Calculated properties

Compound; Symmetry; System; expt.; Functional; Remark; Result
triclinic Ga6AlAs6Sb; #1; neutral antimony-on-gallium antisite (site 3 of 6), 28-atom cell, from the pure elements; -; DFT-r2SCAN; doubtful: it includes the strain energy of another functional's geometry; ΔEf 2.68 eV
orthorhombic TiTa2NbAl12; #47; neutral vacant aluminum site (site 5 of 6), 32-atom cell; -; DFT-PBEsol; -; mean density of states in a window of roughly ±0.4 eV centred on EF 0.373 states/eV per atom
Al3GaTe2SeS; -; 2D form; -; revPBE+D3; doubtful; conduction band minimum below the vacuum level 3.23 eV
tetragonal NaLiGa2Te4; #82; -; -; DFT-PBEsol; -; E_form -0.54 eV atom⁻¹
trigonal InGaNSb; #156; (11-20) surface plane, 5.8 Å film; -; DFT-PBE; -; E_vac − E_VBM 4.54 eV
rutile (TiO2); -; (100) surface plane, 6.9 Å film; TiO2 (P42/mnm): ionisation energy 8.2 eV ((110) face); DFT-PBEsol; -; E_vac − E_VBM 7.82 eV
In2TeSe; R3m; sheet, 2 layers; -; r²SCAN+D3(BJ); doubtful; conduction band minimum below the vacuum level 4.12 eV
CaF2; Pmc21; -; CaF2 (Fm-3m): volume 13.50 Å³/atom (100 K, diffraction); PET-MAD-S 1.6 (machine-learned potential); -; cell volume per atom 14.1 A^3/atom